post-perovskite MgGeO3; evGW0@r²SCAN; calculated widest band gap in the vicinity of the Fermi level 5.588 eV; calculated energy gap between occupied and unoccupied states 5.588 eV [observed: MgGeO3 (Pbca): optical gap = 5.68 eV (polycrystal, 295 K, diffuse reflectance)]